Computed values

formula; symmetry; case; functional; result; experiment
orthorhombic C2H6Cl5SeTa; Cmc21, no. 36; -; MACE-MPA-0+D3(BJ) (machine-learned potential); volume per atom 18 Å^3/atom; -
hexagonal Y3PdNiCuIn3; P-6, no. 174; -; SevenNet-0 (machine-learned potential); K0 81 GPa; -
orthorhombic Ni2AuSn; Ama2, no. 40; under 4 GPa pressure; HSE; theoretical band gap 0.0 eV; -
orthorhombic TiBi2; Pnma, no. 62; lattice parameters set to HfBi2 values; r²SCAN; "average nearest-neighbor distance 3.043 Å; average of the 9 shortest interatomic distances from the Ti site 3.152 Å"; -
TiFe6Ge6; Immm; -; r²SCAN; volume per atom 14 Å^3/atom; TiFe6Ge6 (P6/mmm): volume 13.37 Å³/atom (diffraction)
inverse perovskite Sc3InN; -; under 6 GPa pressure; GGA-PBEsol; volume per atom 16 Å^3/atom; Sc3InN (Pm-3m) at ambient pressure: volume 17.60 Å³/atom (diffraction)
tetragonal Sc4Pt3Zn; P4/mmm, no. 123; -; r²SCAN; mean density of states in a window of roughly ±0.2 eV centred on EF 0.479 states/eV per atom; -
tetragonal zirconium silicon sulfide (ZrSiS); P4/nmm, no. 129; -2% (110) biaxial strain; PET-OMat-S+D3(BJ) (machine-learned potential); volume per atom 16 Å^3/atom; unstrained ZrSiS (P4/nmm): volume 16.86 Å³/atom (diffraction)